Calculated properties

LAK ΔSCF on r2SCAN geometries run on amorphous In-Zn-O with In:Zn = 1:3, O atom (of those within 4 Å) whose 1s level changes most at an O vacancy holding one H (charge +1) (remark: not checked against measurements; a learned potential made the glass; some sites aren't minima in HSE06; some sites include a lasting rearrangement of the glass) finished: O 1s binding energy shift scatter (1σ, 12 sites) = 0.36 eV
r2SCAN run on polar orthorhombic (Pca21) ZrO2 with Si on 6.25% of the cation sites, (111) film, εxx = εyy = -2%, single SQS cell (Zr30Si2O64), lowest unconstrained switching pathway found, 32 f.u. switched (remark: not checked against measurements; the polar phase is strongly distorted; may be too low) finished: polarization reversal barrier = 64.5 meV per formula unit
r2SCAN run on melt-quenched amorphous InGaZnO4 (quench rate 270 K/ps), O atom (bonded to 3 In and 1 Zn; 3.32 Å from the defect) at an O vacancy holding one H (charge +1; as H on metal; the missing O was bonded to 2 In and 2 Ga; nearest metals Ga at 1.8 Å, In at 2.1 Å, Ga at 2.3 Å, In at 2.5 Å and In at 3.6 Å) (remark: not checked against measurements; a learned potential made the glass; without the cell's charged background, about 0.2 eV higher per unit of positive charge; with the core hole its sign may differ) finished: initial-state O 1s core-level binding energy shift relative to the O average in the defect-free film = 0.41 eV, ΔEB(O 1s, initial state) with respect to the same site in the defect-free cell = 0.12 eV
r2SCAN+rVV10 run on planar-constrained hexagonal h-AlN with 16.7% of the cations replaced by Ca and 16.7% by Hf, zero stress, one Al32Ca8Hf8N48 special quasirandom structure (SQS) (remark: not checked against measurements) finished: a lattice parameter = 3.477 Å, c-axis lattice constant = 4.392 Å
optB88-vdW//rev-vdW-DF2 run on surface step CHCHCHCHC* + O* → CHCHCCHC* + OH* on the (0001) face of cobalt (remark: the same calculation in rev-vdW-DF2 missed its lab check) finished: barrier height from the separately adsorbed reactants = 1.44 eV
RPBE-D3//r2SCAN+rVV10 run on InMe3 adsorbed on dried amorphous SiO2, with strained, exposed Si and 1.4 free OH per nm², coverage 0.69 per nm², intact (remark: the same calculation in r2SCAN+rVV10 missed its lab check; one small patch, and a learned potential made the glass; the surface is metastable, as it has a lower form; at best metastable, as a reacted form is lower in r2SCAN+rVV10) finished: adsorption energy E_ads (negative = exothermic) = -0.74 eV
r2SCAN run on CaF2 (space group Fm-3m), Ru_i defect (remark: the spin is unsure; a lower state may be missing) finished: unpaired-electron count n_unp at a net charge of -3 = 1, unpaired-electron count n_unp at a net charge of -4 = 0.0, on-site magnetic moment of Ru in the +3 charge state, integrated over the PAW sphere = 0.86 Bohr magnetons, on-site magnetic moment of Ru in the +2 charge state, integrated over the PAW sphere = 1.77 Bohr magnetons, on-site magnetic moment of Ru in the +1 charge state, integrated over the PAW sphere = 2.72 Bohr magnetons, on-site magnetic moment of Ru in the 0 charge state, integrated over the PAW sphere = 1.88 Bohr magnetons
harmonic transition-state theory on r2SCAN+rVV10//rev-vdW-DF2 run on splitting of Al(CH3)ClF* into AlClF* + CH3* on the mixed aluminum/iridium-terminated IrAl(110) surface (remark: the same calculation in rev-vdW-DF2 missed its lab check on barriers; an earlier saddle may be higher) finished: 200 °C forward rate constant, log10(k/s⁻¹) = 8.9, 300 °C forward rate constant, log10(k/s⁻¹) = 9.6, 400 °C forward rate constant, log10(k/s⁻¹) = 10.1, 300 °C reverse rate constant per site at unit coverages, log10(k/s⁻¹) = 7.9, log10 of the reactive sticking coefficient at 300 °C = 0.0
PBEsol ΔSCF on HSE06 geometries run on amorphous HfO2 on amorphous In2O3, O atom (bonded to 2 In at 2.08 to 2.14 Å and 2 Hf at 2.21 to 2.33 Å; 1.0 Å into the amorphous HfO2 from the interface) in a stack (remark: atoms' shifts narrowly missed their lab check; one small model of the interface; includes this model's interface dipole) finished: ΔEB(O 1s) referenced to the average line position inside the a-In2O3 layer = 0.37 eV, O 1s BE shift due to initial-state effects, relative to the average BE inside the a-In2O3 layer = 0.20 eV, final-state term of ΔEB(O 1s) relative to the mean line inside the a-In2O3 = 0.17 eV
r2SCAN ΔSCF on r2SCAN+rVV10 geometries run on amorphous Al2O3 with 7.2 F per nm², surface Al atom (bonded to F and 3 O, and to O of the adsorbate; 1.5 Å below the adsorbate-free surface's top heavy atom) beside intact adsorbed acetylacetone (enol), coverage 0.90 per nm² (remark: its lab check passed, but had no case like this; one small patch, and a learned potential made the glass; the surface is metastable, as it has a lower form) finished: XPS chemical shift of Al 2p3/2 from the substrate component = 0.52 eV, initial-state part of BE(Al 2p3/2) − BE(substrate Al 2p3/2) = 0.38 eV, ΔBE_final(Al 2p3/2) vs. substrate peak = 0.14 eV
r2SCAN run on tetragonal rutile SnO2, Cl_i defect, in the energetically most favorable arrangement on its migration route (remark: a rival form or path lies close; not checked against measurements) finished: lowest principal elastic dipole moment at charge +1 and EF = Ev (positive sign: defect expands the lattice) = 9.9 eV, intermediate principal double-force moment of the defect (elastic dipole, positive = expansive), charge +1, Fermi level at the top of the valence band = 25.1 eV, largest principal value of the elastic dipole tensor in charge state +1 with the Fermi level at the VBM (positive for lattice expansion) = 33.3 eV
r2SCAN+rVV10 run on In adatom on a free-standing 1H-MoSe2 monolayer with a V_Se2 column vacancy (top and bottom Se of the same column missing) (remark: this method missed its lab check; the top is a crossing of two electronic states) finished: energy of the transition state for crossing the sheet, with the free atom as zero = 0.15 eV, energy change on moving one In atom from the bulk to the transition state for crossing the sheet = 2.80 eV, energy relative to an adatom on the pristine sheet at the transition state for passing through = 1.36 eV
HSE06 on r2SCAN geometries run on amorphous In-Ga oxide (In:Ga = 1:1), O atom (bonded to 2 In and 2 Ga; 2.68 Å from the defect) at interstitial H (charge -1; as H on metal; nearest metals In at 1.8 Å, Ga at 2.3 Å, Ga at 2.9 Å, In at 3.0 Å and Ga at 3.2 Å) (remark: such values missed their lab check; a learned potential made the glass; usually not the lowest form at this charge) finished: ¹⁷O quadrupole coupling C_Q (eQV_zz/h) = 3.34 MHz
rev-vdW-DF2 run on VCl3 (space group R-3) (remark: not checked against measurements; has imaginary modes; open d shells are described poorly without a U) finished: E_form = -1.42 eV atom⁻¹ [experimental value: formation enthalpy -580.8 kJ/mol, or -1.505 eV/atom (298 K, standard value quoted from the CRC Handbook)]
r2SCAN-D4//ωB97X-D3(BJ) run on the gas-phase ion-pair formation e⁻ + AlH(SMe) → AlH⁺ + SMe⁻ + e⁻ (remark: not checked against measurements) finished: thermodynamic threshold (T = 0 K) = 8.97 eV
transition-state theory on r2SCAN+rVV10 run on amorphous Ta2O5 with 4.7 OH/nm², reaction Hf(NMe2)4 → HfC8H24N4(H2)* (in which the surface's O-H bond parts, with what it took from the surface in brackets; Hf(NMe2)4 = tetrakis(dimethylamido)hafnium) at a full inhibitor layer of trimethoxy(propyl)silane (bound by Si(nPr)(OMe)3 + H* → SiC5H13O2* + CH4O; 1.6 per nm²), A = 1.27 nm², P = 10 Pa (remark: not checked against measurements; from a constrained structure, not a true saddle; one patch of a glass that a learned potential made; the slab has a lower form; the top may be a constrained point on the way into the layer; with estimated vibrations) finished: log10 of the pre-exponential factor for the reaction from the adsorbed state in s⁻¹ at 250 °C = 8.5, log10 of the rate constant from the adsorbed state in s⁻¹ at 250 °C = -0.8
CCSD(T)//ωB97X-D3(BJ) run on electron-induced fragmentation of gas-phase OH into H⁺, a neutral oxygen atom and 2 outgoing electrons (remark: not checked against measurements) finished: thermodynamic threshold (T = 0 K) = 17.94 eV
B3LYP-D4/C-PCM run on fourth transition state in the aqueous cleavage of the Si-N bond of SiF3-NHSiH3 (a cluster model of silicon nitride) by water (helped by H3PO4), 3 further explicit waters, etchant at 1 mol/L, associative path; at this point: H transfer finished: Si–N_LG distance (LG: leaving group) = 1.932 Å, unsigned wavenumber of the imaginary mode = 753 1/cm
HSE06 on r2SCAN geometries run on a-In–Ga–Zn–O with cation ratio In:Ga:Zn = 3:1:1, O atom (of a hydroxyl; neighbours Ga at 2.03 Å (which has 6 O), In at 2.18 Å (4 O), In at 2.22 Å (6 O); H at 0.971 Å; 0.97 Å from the defect) at interstitial H (charge -1; as a hydroxyl; nearest metals Ga at 2.3 Å, In at 2.5 Å, In at 2.5 Å, In at 2.8 Å and Ga at 2.9 Å) (remark: such values missed their lab check; a learned potential made the glass; it may ionize in a larger cell; metals trap two of the electrons, and in HSE06 such forms are almost never as stable as charge +1; includes a lasting rearrangement of the glass) finished: ¹⁷O quadrupole coupling C_Q (eQV_zz/h) = -5.69 MHz, EFG asymmetry parameter η = 0.34
r2SCAN run on diffusion of the Si self-interstitial along the Σ3 (112)[1-10] symmetric tilt grain boundary in fluorite CoSi2 (remark: not checked against measurements; the defect's lowest form includes an antisite, and might come apart) finished: segregation energy of the defect from the CoSi2 lattice interior (negative = trapped at the boundary) = -0.13 eV
scalar-relativistic r2SCAN run on free pair of neutral iridium and bismuth atoms, lowest-energy electronic solution found finished: HOMO level at 1 Å separation = -5.46 eV, HOMO level at 1.1 Å separation = -5.51 eV, HOMO level at 1.2 Å separation = -5.08 eV, HOMO level at 1.3 Å separation = -4.66 eV, HOMO level at 1.4 Å separation = -4.20 eV, HOMO level at 1.5 Å separation = -4.37 eV
RPBE on r2SCAN+rVV10 geometries run on one Pd atom on free-standing graphene with a divacancy whose 4 rim atoms are replaced by N and O in turn (remark: the same calculation in r2SCAN+rVV10 missed its lab check) finished: binding energy at the global-minimum site with respect to the free atom, positive if bound = 0.28 eV, ΔE_min (ref. adatom on pristine sheet) = 0.38 eV
optB88-vdW//rev-vdW-DF2 run on PH3 adsorbed on Si-terminated MnP-type RhSi(011) (axes b < a < c) (remark: the same calculation in rev-vdW-DF2 missed its lab check on binding energies) finished: harmonic-oscillator adsorption free energy at 10 Pa, 200 °C = 0.13 eV, harmonic-oscillator adsorption free energy at 10 Pa, 300 °C = 0.37 eV, harmonic-oscillator adsorption free energy at 10 Pa, 400 °C = 0.60 eV
PBE0-D3(BJ)//ωB97X-D3(BJ) run on the gas-phase dissociative ionization e⁻ + TaCl5(C2H4) → TaCl5 + C2H4⁺ + 2 e⁻ (remark: not checked against measurements) finished: thermodynamic threshold (T = 0 K) = 10.52 eV
ωB97M-V/C-PCM//B3LYP-D4 run on aq. reaction producing H2O + GeF3(OGeH3) from H2O2 + GeF3(GeH3), 1 M undissociated species in pure water, implicit solvent only (remark: checked against only a few measurements) finished: ΔrG(25 °C) = -334.5 kJ/mol
rev-vdW-DF2 run on *Mo(HF)NF4 → *MoNF4 + *HF on β-Mo2N(001) (Mo/N-terminated) (remark: this method missed its lab check) finished: activation barrier relative to the adsorbed reactant = 0.26 eV
r2SCAN ΔSCF run on bixbyite In2O3, (O_i + Sn_In) complex, charge -1, on the In site with 6 O at 2.13 to 2.23 Å, atom: Sn with 7 O at 2.06 to 2.30 Å, part of the defect (remark: such values missed their lab check, which had only other elements) finished: Sn 3d core-level binding energy shift relative to substitutional Sn on the In site in charge state +1 = -0.89 eV, initial-state Sn 3d binding-energy shift with respect to the Sn_In defect with charge +1 = -0.83 eV, core-hole screening contribution to the Sn 3d binding-energy shift with respect to substitutional Sn_In with charge +1 = -0.06 eV
ωB97X-D3(BJ) run on gaseous NbF2Cl2, name: dichlorodifluoroniobium finished: Hirshfeld charge of the niobium atom = 0.86 e, Hirshfeld charge q(F) per atom = -0.24 e, Hirshfeld charge q(Cl) per atom = -0.19 e, spin population (Hirshfeld) of the niobium atom = 0.80, Hirshfeld spin population on each F atom = 0.02, Hirshfeld spin population on each Cl atom = 0.08
rev-vdW-DF2 run on adsorbed silver cluster of 6 atoms on single-layer WS2, before reaction with the surface (remark: the same calculation in r2SCAN+rVV10 missed its lab check; the flat form isn't level) finished: energy of the heaped or upright form less the flat-lying form = -0.13 eV
ωB97X-D3(BJ) run on gaseous In(NMe3), name: (trimethylamine)indium finished: Hirshfeld charge of the indium atom = -0.15 e, Hirshfeld charge on the trimethylamine ligand = 0.15 e, spin population (Hirshfeld) of the indium atom = 0.90, Hirshfeld spin population on the trimethylamine ligand = 0.1
PBEsol run on Σ3 (11-1)/(-1-15)[1-10] asymmetric tilt grain boundary in fcc Ir (remark: not checked against measurements) finished: interfacial work of separation = 4.41 J m⁻²
PBEsol run on a-Co65Al35, melt-quenched, begun with parallel moments (remark: one sample is partly crystalline; a learned potential made the glass) finished: mean size of an atom's magnetic moment = 0.63 μB, largest size of an atom's magnetic moment = 1.52 μB